DFT results

V2Al (space group Fmmm); HSEsol; bulk modulus K 182 GPa
CuAlTe₂ (space group Pmm2, orthorhombic); MACE-MPA-0 (machine-learned potential); total energy with respect to the I-42d-ordered phase 10.07 meV atom⁻¹
Pb5S2SeTe2 (space group I4mm), +1% biaxial strain in the (110) plane; r²SCAN; strain perpendicular to the (110) plane -0.264 %
BaCaRh4In2 (space group P2/m), +2.4% biaxial strain in the (001) plane; r²SCAN; unit-cell parameter a 6.090 Å; length of lattice vector b 4.728 Å; c-axis lattice parameter 7.320 Å; theoretical density 6.781 g cm⁻³; mean nearest-neighbour distance 2.706 Å; minimum distance from In to its nearest neighbors 2.666 Å
SnTiO₃ (space group I4/m, tetragonal); MACE-MPA-0 (machine-learned potential); ΔEf -2.47 eV/atom
CsBaHgBi (space group F-43m); TPSS; directional harmonic mean hole mass ⟨1/mh*⟩⁻¹ 0.369 mₑ
Fe₃Co₂ (space group P-3m1, trigonal), biaxially strained by -4.5% in the (0001) plane; PET-OMat-S (machine-learned potential); mean atomic volume 12.2 Å³ per atom
HgCl₂ (space group Pnma, orthorhombic); HSE06+D3 (remark: doubtful: two programs disagree under rev-vdW-DF2); length of lattice vector b 6.163 Å; c-axis lattice parameter 4.435 Å [experimental value: a = 12.776, b = 5.986, c = 4.333 Å (on the paper's own axes)]
Ta₂W₃Mo₄ (space group P-3m1, trigonal); BEEF-vdW; D(E) averaged from about 0.2 eV below to about 0.2 eV above EF 0.409 states/eV per atom
Sc₂TiO₅ (space group Cmcm, orthorhombic); MACE-MPA-0 (machine-learned potential); wavenumber of the lowest-lying optical phonon at the Brillouin zone centre (negative if imaginary) 86.32 1/cm
Cd₈SSe₇ (space group P3m1, trigonal); PBEsol; effective mass of electrons 0.06 mₑ
Mn₃FeHg₂Al₂ (space group Fmmm, orthorhombic); AM05; D(E) averaged from about 0.2 eV below to about 0.2 eV above EF 0.615 states/eV per atom; near-EF spin polarization -34.09 %; maximum local spin moment 2.868 Bohr magnetons
Rb2NbCl6 (space group Fm-3m); LDA; D(E) averaged from about 0.2 eV below to about 0.2 eV above EF 1.098 states/eV per atom
RuNi₃Al₄ (space group P4/mmm, tetragonal); HSE06; D(E) averaged from about 0.2 eV below to about 0.2 eV above EF 0.281 states/eV per atom; G_VRH 94.98 GPa; modulus of elasticity (Hill average) 243.5 GPa; c11 337.6 GPa; c12 79.99 GPa; c13 137.0 GPa
Ta₃FePd (space group Cmme, orthorhombic); MACE-MPA-0 (machine-learned potential); mean atomic volume 16.2 Å³ per atom
FeCoSi (space group P63/mmc), on the lattice of FeCoGa; EV93; D(E) averaged from about 0.2 eV below to about 0.2 eV above EF 1.003 states/eV per atom; near-EF spin polarization -46.70 %; maximum local spin moment 2.495 Bohr magnetons
hexagonal GaTe (space group P63/mmc); rev-vdW-DF2 (remark: doubtful: the gap is so narrow that the bands may be crossed or inverted); theoretical lowest direct bandgap 0.417 eV [experimental value: GaTe (P63/mmc): smallest direct gap = 1.45 eV (film, optical transmission)]
Rb₄CdZnSn₂ (space group C2/m, monoclinic); MACE-MPA-0 (machine-learned potential); bulk modulus K 11 GPa
Mg6CdAl (space group P4/mmm); HSE06; D(E) averaged from about 0.2 eV below to about 0.2 eV above EF 0.349 states/eV per atom
Mn4FePtCo4 (space group P4mm); AM05 (remark: doubtful: it includes the strain energy of another functional's geometry); ΔEf 0.08 eV/atom
Ba₂AgSbO₆ (space group I4/m, tetragonal); BLYP+D3(BJ) (remark: doubtful); directional harmonic mean hole mass ⟨1/mh*⟩⁻¹ 2.297 mₑ
PbB₂ZrO₆ (space group R-3, rhombohedral); HSE06; theoretical band-gap energy 5.45 eV
C₂H₄N₄ (space group P2₁/c, monoclinic); CHGNet 0.3.0+D3(BJ) (machine-learned potential) (remark: without LO-TO splitting); maximum zone-center phonon frequency (no LO-TO splitting) 3058 1/cm
Au₅In (space group P4/mmm, tetragonal); AM05 (remark: doubtful: it includes the strain energy of another functional's geometry); ΔEf -0.04 eV/atom